Formula & Symmetry & Theory & Formation energy per atom [eV/atom] & expt. \\
\hline
PtHg2 & P4/mmm & B3LYP & -0.03 & formation enthalpy = -44.4 kJ/mol, or -0.1534 eV/atom (quoted) \\
perovskite HoCoO$_{3}$ & - & r²SCANh & -2.70 & - \\
rock-salt SnTe & - & PBE+D3 & -0.29 & formation enthalpy = -60.7 kJ/mol (298 K) \\
MgB$_{4}$ & Pnma & PET-OMATPES (a learned potential that was trained on r²SCAN), at its own relaxed structure and not DFT's & -0.15 & formation enthalpy = -105.1 kJ/mol (298 K) \\
euclase (BeAlSiO$_{4}$(OH)) & - & PBE & -2.54 & formation enthalpy = -2533 kJ/mol, or -2.9169 eV/atom (euclase, 298 K) \\
AlB2-type ZrB2 & P6/mmm & revPBE & -1.00 & formation enthalpy = -78 kcal/mol, or -1.13 eV/atom (single crystal, 298.15 K) \\
Ca5(PO4)3F & P63/m & HSE06+D3 & -3.22 & formation enthalpy = -13744 kJ/mol for Ca10(PO4)6F2 (apatite, 298.15 K) \\
α-BeH$_{2}$ & - & r²SCAN & -0.09 & BeH2 (phase not stated): formation enthalpy = -4.6 kcal/mol (298.15 K) \\
Cu2MnIn & Fm-3m & MACE-MPA-0 (a learned potential that was trained on PBE), at its own relaxed structure and not DFT's & 0.07 & - \\
scheelite SrWO$_{4}$ & - & r²SCAN+rVV10, corrected for spin-orbit coupling & -2.91 & formation enthalpy = -1639 kJ/mol (298 K, Barin's thermochemical tables) \\
D03 Mn$_{3}$Si & - & BLYP & -0.15 & formation enthalpy = -114 kJ/mol (298 K) \\
Rb$_{4}$Ge(P$_{2}$S$_{6}$)$_{2}$ & C2/c & BEEF-vdW & -0.72 & - \\